monoclinic yttrium scandium indium nitride Y3Sc2In3N8 [Cm, no. 8] by PET-OMAD-S (machine-learned potential) => V/N 13 Å³ per atom
trigonal lithium iron oxide Li2FeO2 [P-3m1, no. 164], lattice fixed to that of Li2MnO2 by GGA-PBEsol => average nearest-neighbour interatomic distance 1.989 Å, avg. NN distance at the Fe site (6 neighbors) 2.214 Å
hexagonal aluminum boride AlB2 [P6/mmm, no. 191], -1.5% (0001) biaxial strain by AM05 => N(E) within ~0.2 eV of EF 0.123 states/eV per atom
trigonal ordered WS1.75Se0.25 [P3m1, no. 156], uniaxial [11-20] strain of -3% by rev-vdW-DF2 => mean lateral strain ε_lat 0.537 %
Cd4Hg2S3Se3 [P-3m1] by MACE-MPA-0 (machine-learned potential) => V/N 23 Å³ per atom
In3GaO6 [R3], +4.5% shear strain between [11-20] and [0001] by GGA-PBE => strain energy 4.595 meV per atom, shearing stress 2.615 GPa
monoclinic ZrO2 [P2_1/c, no. 14], uniaxial [001] strain of +1% by rigid-ion Morse (force field) => V/N 12 Å³ per atom [experimental value: unstrained ZrO2 (P21/c): volume 11.73 Å³/atom (298 K, diffraction)]
SnGaSbS4, ultrathin sheet by GGA-PBEsol (remark: doubtful) => electron affinity 4.7 eV